Calculations on C1 Mo2 (Pbcn, orthorhombic) with DFT (r2SCAN) yield a bulk modulus of 308 GPa. In the lab, C1 Mo2 (Pbcn) shows a bulk modulus of 307 GPa (by high-pressure x-ray diffraction).

Calculations on C1 Ti1 (Fm-3m, cubic) with DFT (r2SCAN) yield a bulk modulus of 263 GPa. Measurements on it find a bulk modulus of 240 GPa.

With DFT (r2SCAN), we obtain for B2 Ta1 (P6/mmm, hexagonal) a bulk modulus of 315 GPa. In the lab, it shows a bulk modulus of 336.3 GPa (AlB2-type hexagonal, powder, equation of state from high-pressure X-ray diffraction).

Calculations on N1 Zr1 (Fm-3m, cubic) with DFT (r2SCAN) yield a bulk modulus of 262 GPa. As measured, N1 Zr1 (Fm-3m) has a bulk modulus of 249 GPa (cubic rocksalt).

With DFT (r2SCAN), we obtain for W (Im-3m) a bulk modulus of 319 GPa. Experiment gives it a bulk modulus of 310 GPa (bcc, 298 K).

With DFT (r2SCAN), we obtain for Zr (P63/mmc, hexagonal) a bulk modulus of 95 GPa. Experimentally, Zr (hexagonal, P63/mmc) has a bulk modulus of 91 GPa.

With DFT (r2SCAN), we obtain for Al1 C1 Ti2 (P63/mmc, hexagonal) a bulk modulus of 147 GPa. In the lab, Al1 C1 Ti2 (MAX phase, P63/mmc) shows a bulk modulus of 144 GPa.